DFT results

MgBeCd4Se2Te4 [#5], +2% uniaxial strain along [010], other dimensions held
functional: BEEF-vdW
calculated bandgap: 0.76 eV

Te5Se3O18 [#146]
functional: r2SCAN+D3(BJ)
me*: 1.49 m0

2H-NbSe2, +3% biaxial strain in the (0001) plane
functional: rVV10
V/N: 24.1 Å³/atom
experimental value: unstrained NbSe2 (P63/mmc): volume 21.44 Å³/atom (diffraction)

NaLiCdTiO4 [#82]
functional: r2SCAN+D3(BJ)
mean clamped-ion dielectric constant: 3.374
static refractive index n(0) averaged over directions: 1.837
birefringence n∥ − n⊥ relative to the optic axis: 0.057

Zn3S2Te [#119], -1.5% uniaxial strain along [001]
functional: r2SCAN-L
calculated bandgap: 1.53 eV

Co-Ni-Ag-Ir compound CoNiAgIr [#25], on the lattice of CoNiAgCu
functional: HSE06
electronic DOS in a window of about ±0.2 eV centered on the Fermi energy: 0.332 states/eV per atom
spin polarization near the Fermi level: -9.98 %
highest spin magnetic moment among all atomic sites: 2.318 Bohr magnetons

Ba2CN2BrI [#8], at 3 GPa
functional: r2SCAN
calculated bandgap: 4.23 eV

W-Ti compound WTi5 [#12]
functional: PBEsol
V/N: 16.3 Å³/atom

Al2Ge2O7 [#12]
functional: EV93
me*: 0.37 m0

TiIrGeSi [#65]
functional: optPBE-vdW
electronic DOS in a window of about ±0.2 eV centered on the Fermi energy: 0.733 states/eV per atom

GaAl6Sb7 (gallium aluminum antimonide) [#119]
functional: PET-OMat-S (machine-learned potential)
V/N: 30.2 Å³/atom

Sc6AsP2S3 [#12]
functional: TPSS
remark: doubtful: it includes the strain energy of another functional's geometry
ΔE_mix vs. R-3m Sc2AsS and R-3m Sc2PS: 1.768 meV/atom